r2SCAN meta-GGA gives Lu3AlO6 (R-3) an atomic volume of 12.5 Å3/atom.
r²SCAN+rVV10 gives Mg$_{2}$Si (magnesium silicide) (#225) an atomic volume of 21.1 Å3/atom. As measured, it has a volume of 21.34 Å³/atom (diffraction).